Computed values

As measured, the (110) surface of ZnTe (F-43m) has an ionisation energy of 5.76 eV ((110) face). We ran HSE06 on cubic ZnTe (110) (film thickness 6.5 Å) and found that its ionization potential is 5.79 eV.
We ran PBE on a nanosheet of Pb₃Bi₂Sb₄Te₁₂ and found that its ionization potential is 5.22 eV.